Calculated properties

With DFT-r2SCAN, we obtain for the Ba-Au-In compound BaAu₂In (R3̄m, no. 166) a volume of 28 Å³/atom. With DFT-PBEsol, we obtain for HfSn₂O₆ (hafnium tin oxide) (P3̄1m, no. 162) (uniaxially strained by +2.4% along [0001]) a volume of 12 Å³/atom. Calculations on the Mo-Nb-V compound MoNbV₄ (F4̄3m, no. 216) with WC yield a volume of 14 Å³/atom. Calculations on the Nb-Ag-Pd compound Nb₄AgPd (Cmmm, no. 65) with DFT-HSE06 yield a volume of 17 Å³/atom. With BEEF-vdW, we obtain for the Pt-Cu-Al compound Pt₂CuAl₅ (Pm, no. 6) a volume of 15 Å³/atom. With AM05, we obtain for Al₄InSbAs₄ (Imm2, no. 44) a volume of 25 Å³/atom. With DFT (LDA), we obtain for ZnSiF6 (Fm-3m) a volume of 12 Å³/atom. Calculations on Zn₂CdRbCsO₄ (Cm, no. 8) with DFT-PBEsol yield a volume of 16 Å³/atom. In the lab, Al2Se3 (Cc) shows a volume of 24.63 Å³/atom (diffraction). Calculations on aluminum selenide (R3̄, no. 148) with DFT-PBEsol yield a volume of 21 Å³/atom. With DFT-PBEsol, we obtain for TiVAs (titanium vanadium arsenide) (P4/nmm, no. 129) a volume of 15 Å³/atom. Calculations on Ir₂Si₃ (iridium silicide) (P3̄m1, no. 164) with DFT-PBEsol yield a volume of 14 Å³/atom. With DFT-HSE06, we obtain for Au₂Ni₄MnMgN₂ (I4/mmm, no. 139) (-3% (100) biaxial strain) (remark: not the ground state; doubtful) a volume of 12 Å³/atom.